Computed values

PBE+D3 gives Cu2AlGaO4 (P-31m) a theoretical E_g of 1.5 eV. Experimentally, CuAl0.5Ga0.5O2 (alloy, R-3m) has a band gap of 2.84 eV (optical absorption).
DFT (LDA) predicts that ZrSnO4 (Pnc2) (constrained to the TiSnO4 lattice) has a theoretical E_g of 3.5 eV.
DFT (LDA) predicts that Bi2AuCuS4 (Pm) (+0.75% biaxial strain parallel to (001)) (remark: doubtful: the gap is so narrow that the bands may be crossed or inverted) has a theoretical E_g of 0.1 eV.
revPBE gives Sr2HfSnO6 (Fm-3m) a theoretical E_g of 4.2 eV.
DFT-PBEsol gives stannite Cu2CdSiTe4 (I-42m) (+2.4% uniaxial deformation along [110], cell otherwise fixed) a theoretical E_g of 0.2 eV.
B3LYP gives Ga2AlBAs4 (Cm) a theoretical E_g of 1.8 eV.
rev-vdW-DF2 gives TaNb5As2P4 (Imm2) (+1% uniaxial strain along [001]) a theoretical E_g of 0.0 eV.
GLLB-SC gives Ca4BiI5 (I4/mmm) a theoretical E_g of 3.4 eV.
DFT-PBEsol gives InGaScAlO6 (Cm) (+3% uniaxial strain along [010]) a theoretical E_g of 2.4 eV.
DFT-PBEsol predicts that MgZrBi2 (R-3m) (-1% uniaxial strain along [0001]) has a theoretical E_g of 0.0 eV.
PBE0@PBE gives LiBiO3 (C2/c) a theoretical E_g of 2.8 eV. Measurements on LiBiO3 (Pccn) find an optical gap of 1.7 eV (diffuse reflectance).
DFT-PBE predicts that Zn2SSe (R3m) has a theoretical E_g of 1.3 eV.